Cs4InNbBr12 (R-3m) / HSE06@PBE / computed band gap: 2.05 eV
2H-WSe2, uniaxial [1-100] strain of +1.6% / LDA / computed band gap: 0.80 eV; vs measured: unstrained WSe2 (P63/mmc): band gap = 1.23 eV
PbSr3F8 (Pm-3m) / PBE0@PBE / computed band gap: 7.45 eV
ordered Ge0.5Si0.5O2 (P321) / r2SCAN / computed band gap: 4.58 eV